First-principles data

## CeCs₂I₆ (P3̄m1)
PET-OMat-S (machine-learned potential) results
G_Hill: 3.68 GPa
VRH-averaged elastic modulus E: 9.31 GPa
elastic modulus C11: 15.14 GPa
elastic modulus C12: 5.44 GPa
elastic modulus C13: 2.79 GPa
elastic modulus C33: 9.47 GPa

## CaFe2O4-type V₂CaO₄
r2SCAN results
ΔE_f: -2.9 eV atom⁻¹

## C2H8N4O3 (P21/c)
HSE06+D3(BJ) results
remark: doubtful
m_e*: 3.05 m0

## Cr3Nb7 (C2/m)
r2SCAN results
crystal density: 8.344 g/cm³
mean nearest-neighbour (NN) spacing: 2.637 Å
unit cell dimension a: 13.00 Å
unit cell dimension b: 4.579 Å
unit-cell parameter c: 5.428 Å
interaxial angle β in the conventional cell: 96.61 °

## CoU₂S₅ (C2/c)
HSE06 results
remark: doubtful
calculated E_g: 1.1 eV

## Zn₄SnSe₅ (I4/mmm)
PET-OMat-S (machine-learned potential) results
average volume per atom: 21 Å³/atom

## ZrGeO₄ (zirconium germanate) (P4̄m2)
SCAN results
m_e*: 0.29 m0

## Ni2Co3Ru5 (Amm2), Amm2 order with 60% unlike pairs
PBEsol+DMFT results
largest lasting magnetic moment of any d shell in the paramagnetic regime: 0.613 μ_B
largest unscreened (instantaneous) d-shell local moment: 1.593 μ_B
quasiparticle mass enhancement 1/Z: 1.580

## CuGe₂As₃ (Cc)
PBEsol results
average volume per atom: 22 Å³/atom

## PbCo₇ (I4/mmm)
optB86b-vdW results
remark: doubtful: it includes the strain energy of another functional's geometry
ΔE_f: 0.2 eV atom⁻¹

## TaS₃ (tantalum trisulfide) (Cmcm)
HSE06+D3(BJ) results
ΔE_f: -1.0 eV atom⁻¹

## β-manganese monoboride, (010) in-plane biaxial strain of -0.75%
PBEsol results
average volume per atom: 8 Å³/atom
lab value: unstrained MnB (Pnma): volume = 8.58 Å³/atom (diffraction)